Calculated properties

| formula | symmetry | system | theory | remark | result | expt. |
|---|---|---|---|---|---|---|
| orthorhombic AlGa₂N₃ | Imm2 | Ga self-interstitial (Gaᵢ) | r²SCAN with HSE06 band edges | - | unpaired electrons (charge +2) 1 | - |
| glassy N₀.₅₇₁₄Si₀.₄₂₈₆ | - | C interstitial defect (Cᵢ), mean over sites | hybrid DFT (HSE06) | this method missed its lab check in oxides; a learned potential made the glass; only 2 of 6 sites gave a value | vertical level above valence band (charge -3 to -2) 1.15 eV; vertical level below conduction band (charge -3 to -2) 3.16 eV | - |
| orthorhombic YBO₂Se | Cmc2₁ | O-site N (NO), site 4a at 0 0.03 0.08 | r²SCAN with HSE06 band edges | - | transition level below conduction band (0/-1) 3.16 eV | - |
| Bi₂Te₃/PbI₂ van der Waals heterostructure | - | - | r²SCAN+rVV10 | - | interface dipole 0.063 eV | - |
| tetragonal strontium monofluoride (SrF) | P4/nmm | - | r²SCAN+rVV10 | - | states at Fermi level 0.21 per eV per atom; unenhanced Sommerfeld coefficient 1.00 mJ/(mol K²) | - |
| Cu3GaAl2Se6 | C2 | - | HSE06+SOC | - | undoped Seebeck coefficient (best conducting, 900 K) -715 μV/K; undoped Seebeck coefficient (second, 900 K) -675 μV/K; undoped Seebeck coefficient (third, 900 K) -727 μV/K | - |
| tetragonal AuLaSb₂ | P4/nmm | - | optB86b-vdW | - | longitudinal speed of sound 3.45 km/s; transverse speed of sound 1.79 km/s; Debye temperature 200 K | - |
| triclinic VNbCa₂O₆ | P1̄ | - | r²SCAN+SOC | - | magnetic anisotropy constant 0.0003 MJ/m³; magnetic anisotropy energy 0.0002 meV per magnetic atom | - |
| Fr2KCdF6 | Fm-3m | - | DFT (r2SCAN) | - | Curie temperature 49 K; spin wave stiffness 429 meV Å²; exchange stiffness 0.84 pJ/m | - |
| inverse perovskite Sr₃GeO | Pnma | electrons as charge carriers | r²SCAN+SOC | The undoped crystal's own electrons and holes change the coefficient by 10 μV/K or more up to 10¹⁸ per cm³ at 600 K and up to 10¹⁹ at 900 K, and the second set's often at heavier doping and lower temperature too. Those values hang on the gap, and on giving electrons and holes the same relaxation time. r2SCAN usually makes a gap too narrow. HSE06 gives these bands a gap of 0.70 eV | Seebeck coefficient at 300 K (doping 1e+21 per cm³) -25 μV/K | - |
| orthorhombic Al₅Ir₂Ca | Immm | - | DFT (r2SCAN) | - | quadrupole coupling size (Ir) 332 MHz; highest NQR line (Ir) 168 MHz | - |
| orthorhombic HfPbS₃ | Pnma | - | DFT (r2SCAN) | - | hole polaron mass 1.3 m_e | - |
| tetragonal IrRh₂Mn | I4/mmm | - | r²SCAN+SOC | - | magnetic anisotropy constant -6.26 MJ/m³; magnetic anisotropy energy -2.2 meV per magnetic atom | - |
| zinc(II) oxide | - | on the r2SCAN structure | G0W0@HSE06 | - | calculated band gap 3.81 eV | band gap 3.4 eV |
| monoclinic ZnIr₂Rh₆ | C2/m | - | DFT (r2SCAN) | - | field gradient Vzz (Ir) -5.21 ×10²¹ V/m²; field gradient's asymmetry (Ir) 0.42; quadrupole coupling size (Ir) 103 MHz; highest NQR line (Ir) 52.9 MHz | - |
| jeremejevite (Al₆B₅O₁₅F₃) | - | electrons as charge carriers | r²SCAN+SOC | - | Seebeck coefficient at 900 K (doping 1e+21 per cm³) -32 μV/K | - |
| trigonal Bi₄GeSe₇ | P3̄m1 | p-type carriers | HSE06+SOC | - | highest power factor over relaxation time (300 K) 17 ×10¹⁰ W/(m K² s); highest power factor over relaxation time (600 K) 31 ×10¹⁰ W/(m K² s); highest power factor over relaxation time (900 K) 39 ×10¹⁰ W/(m K² s) | - |
| rhombohedral YRbO₂ | R3̄m | Y self-interstitial (Yᵢ), in the growth that favours it most | r²SCAN with HSE06 band edges | further charges may be stable | formation energy with Fermi level at valence band top (charge +3) -3.53 eV; formation energy with Fermi level at valence band top (charge +2) 0.52 eV | - |
| monolayer PbI2 on Ru(0001) | - | - | r²SCAN+rVV10 with HSE06 band edges | this method failed a lab check: a barrier's change between two contacts, against spectra | electron barrier -0.052 eV | - |
| zircon (ZrSiO₄) | - | F–F complex (FO–FO) | DFT (r2SCAN) | the host may rearrange around F_O(-1) | binding energy (positive if they attract) (F_O(-1) + F_O(-1) → F_O–F_O(-2)) -0.28 eV | - |
| MoAl5 on InGaP2(001) | - | - | DFT (r2SCAN) | - | interface energy 0.80 J/m² | - |
| Cu3SnF8 | C222 | - | hybrid DFT (HSE06) | - | sizes of the largest moments within atomic spheres (Cu) 0.57 μB | - |
| cubic SrBa₂SbO₆ | Fm3̄m | - | hybrid DFT (HSE06) | - | calculated band gap 0.25 eV | - |
| Na2MnCl4 | Pbam | - | r²SCAN+SOC | - | orbital moments (spins along c, Mn) 0.004 μB; orbital moments (spins along a, Mn) 0.005 μB | - |
| monoclinic VTbO₃ | P2₁/c | - | r²SCAN+U | - | elastic constant (C44) 98.6 GPa; elastic constant (C55) 115 GPa; elastic constant (C66) 85.3 GPa; elastic constant (C15) 12.7 GPa; elastic constant (C25) -6.5 GPa; elastic constant (C35) 1.6 GPa | - |
| orthorhombic PtRh₂Mg₃ | Cmmm | - | DFT (r2SCAN) | - | field gradient Vzz (Pt) 7.45 ×10²¹ V/m²; field gradient's asymmetry (Pt) 0.13 | - |
| elpasolite cesium silver bismuth chloride | - | on the r2SCAN+rVV10 structure | G0W0@PBE | - | calculated band gap 3.41 eV | band gap 2.8 eV (indirect) |
| trigonal SnBi₄Te₇ | P3̄m1 | - | r²SCAN+SOC | The undoped crystal's own electrons and holes change the coefficient by 10 μV/K or more up to 10¹⁹ per cm³ at 300 K, up to 10²⁰ at 600 K and up to 10²⁰ at 900 K, and the second set's often at heavier doping and lower temperature too. Those values, of which some even have their sign reversed, hang on the gap, and on giving electrons and holes the same relaxation time. r2SCAN usually makes a gap too narrow. HSE06 gives these bands a gap of 0.06 eV | undoped Seebeck coefficient with scattering by density of states (300 K) -56 μV/K | - |
| rhombohedral RuCo₃Zr₂ | R3̄m | - | r²SCAN+SOC | - | magnetic anisotropy constant -0.56 MJ/m³; magnetic anisotropy energy -0.10 meV per magnetic atom | - |
| monoclinic IrRuY₄ | P2₁/c | - | DFT (r2SCAN) | - | field gradient Vzz (Ir) -16.0 ×10²¹ V/m²; field gradient's asymmetry (Ir) 0.14 | - |
| NASICON-type RbSn₂P₃O₁₂ | - | O-site C (CO), site 18f at 0.04 0.22 0.2 | r²SCAN with HSE06 band edges | - | unpaired electrons (charge 0) 0.00 | - |
| triclinic VZn₂BiO₆ | P1̄ | Bi-site Pb (Pb_Bi), in the growth that favours it most | r²SCAN with HSE06 band edges | - | formation energy with Fermi level at valence band top (charge +1) 0.32 eV | - |